Simulation summary

We ran r2SCAN on YbNi2Si2 [I4/mmm, #139] ((100) in-plane biaxial strain of +0.75%) (remark: without LO-TO splitting) and found that its highest optical phonon frequency at Γ is 367 cm^-1.
We ran PBEsol on stannite-type Cu2ZnGeSe4 (under uniaxial strain of -3.6% in the [100] direction, other dimensions fixed) (remark: without LO-TO splitting) and found that its highest optical phonon frequency at Γ is 274 cm^-1.
When Ga3Al2P3Sb2 [Imm2, #44] is calculated with PBEsol (remark: without LO-TO splitting), the highest optical phonon frequency at Γ is 414 cm^-1.
When In2Sb2S3Se3 [R3m] (on the lattice of Bi2Sb2S3Se3) is calculated with PET-OMAD-S+D3(BJ) (machine-learned potential) (remark: without LO-TO splitting), the highest optical phonon frequency at Γ is 269 cm^-1.
Experiment gives Sc2O3 (Ia-3) a highest zone-centre phonon of 669 cm⁻¹ (powder, Raman). When Sc2O3 [C2/m, #12] is calculated with GAM (remark: without LO-TO splitting), the highest optical phonon frequency at Γ is 641 cm^-1.
When NaCd2GaO4 [I-42m, #121] is calculated with PBEsol (remark: without LO-TO splitting), the highest optical phonon frequency at Γ is 617 cm^-1.
In the lab, BaO (Fm-3m) shows a highest zone-centre phonon of 146 cm⁻¹ (infrared TO mode). We ran PBEsol on BaO [P63/m, #176] (remark: without LO-TO splitting) and found that its highest optical phonon frequency at Γ is 402 cm^-1.
We ran HSE06 on Mg2CdHg4S7 [R3m] (+1% biaxial strain in the (0001) plane) (remark: without LO-TO splitting) and found that its highest optical phonon frequency at Γ is 379 cm^-1.
When YNi2Si2 [I4/mmm, #139] is calculated with PBEsol (remark: without LO-TO splitting), the highest optical phonon frequency at Γ is 402 cm^-1.
We ran MACE-MPA-0 (machine-learned potential) on Mg3ZrRh4 [P4/mmm] (remark: without LO-TO splitting) and found that its highest optical phonon frequency at Γ is 314 cm^-1.
We ran vdW-DF2 on Sb4Se4TeS [P2/m, #10] ((001) in-plane biaxial strain of -1.5%) (remark: without LO-TO splitting) and found that its highest optical phonon frequency at Γ is 185 cm^-1.
When Sr2Mg2PdPtSi4 [C222, #21] (under biaxial strain of +2.25% in the (100) plane, other dimensions fixed) is calculated with r2SCAN (remark: without LO-TO splitting), the highest optical phonon frequency at Γ is 352 cm^-1.
We ran rVV10 on TiReS3Se [P3m1, #156] (remark: without LO-TO splitting) and found that its highest optical phonon frequency at Γ is 382 cm^-1.
When scheelite-type KTcO4 [I41/a] is calculated with PET-OMAD-S (machine-learned potential) (remark: without LO-TO splitting), the highest optical phonon frequency at Γ is 923 cm^-1.
We ran PBEsol on Sr3PdAs4 [Immm, #71] (under biaxial strain of +2.4% in the (001) plane, other dimensions fixed) (remark: without LO-TO splitting) and found that its highest optical phonon frequency at Γ is 219 cm^-1.
We ran PET-MAD-S 1.6 (machine-learned potential) on Ba2MgSb2 [Cmc21] (remark: without LO-TO splitting) and found that its highest optical phonon frequency at Γ is 230 cm^-1.
When MgPb2Sn2S5 [Imm2, #44] (same cell size and shape as MgPb2Sn2Se5) is calculated with r2SCAN (remark: doubtful: the cells may differ in a second way, such as a distortion that only some of them made, so their differences needn't come from the stated change; without LO-TO splitting), the highest optical phonon frequency at Γ is 254 cm^-1.
We ran r²SCAN+D3(BJ) on Ga2TeS [P63mc, #186] (under 3 GPa pressure) (remark: without LO-TO splitting) and found that its highest optical phonon frequency at Γ is 329 cm^-1.
When InSb2O4Br [P4/mmm, #123] is calculated with MACE-MPA-0 (machine-learned potential) (remark: without LO-TO splitting), the highest optical phonon frequency at Γ is 540 cm^-1.
When CaMo2O4 [I41/amd, #141] (ε_[100] = +2.4%, uniaxial) is calculated with PBEsol (remark: without LO-TO splitting), the highest optical phonon frequency at Γ is 588 cm^-1.
When ScIrGa2 [Cmcm, #63] (under 1.5 GPa pressure) is calculated with PET-OMat-S (machine-learned potential) (remark: without LO-TO splitting), the highest optical phonon frequency at Γ is 228 cm^-1.
We ran PBEsol on Li2SnO3 [Cmc21, #36] (remark: without LO-TO splitting) and found that its highest optical phonon frequency at Γ is 678 cm^-1.
When InMnGaF6 [P312, #149] ((0001) in-plane biaxial strain of -3%) is calculated with PBEsol (remark: without LO-TO splitting), the highest optical phonon frequency at Γ is 492 cm^-1.
We ran SevenNet-0 (machine-learned potential) on Mg3Sc4Ru [P4/mmm, #123] (remark: doubtful: it relaxed to a cell whose proportions differ from the given one's by over 8%; without LO-TO splitting) and found that its highest optical phonon frequency at Γ is 227 cm^-1.